cubic zinc sulfide (+0.8% uniaxial strain parallel to [001]) was studied in Stillinger-Weber (force field), where its V/N equals 20 Å³ per atom. Experimentally, unstrained ZnS (F-43m) has a volume of 19.78 Å³/atom (diffraction).

Within r2SCAN+rVV10, alpha-TiNBr (space group Pmmn) is found to have a V/N of 18 Å³ per atom. Measurements on it find a volume of 18.26 Å³/atom (diffraction).

Within WC, C15 ZrV2 is found to have a V/N of 16 Å³ per atom. When ZrV2 (Fd-3m) is measured, the volume is 17.23 Å³/atom (diffraction).

Within DFT-LDA, ordered W0.5Mo0.5Al5 (space group P312, No. 149) (at p = 16 GPa) is found to have a V/N of 14 Å³ per atom.